First-principles data

monoclinic Lu2YF3Br6 (space group #12)
functional: optPBE-vdW
volume: 28.8 Å³/atom

L12 Fe3Ga (space group Pm-3m), +1% biaxial strain in the (001) plane
functional: LAK
volume: 13.0 Å³/atom
observed: unstrained Fe3Ga (Pm-3m): volume 12.45 Å³/atom (diffraction)

tetragonal Ni2RhLu3 (space group #123)
functional: HSE
volume: 18.3 Å³/atom

monoclinic Bi3Pd2Fe2Zr4Sb (space group #5)
functional: GGA-PBEsol
volume: 20.4 Å³/atom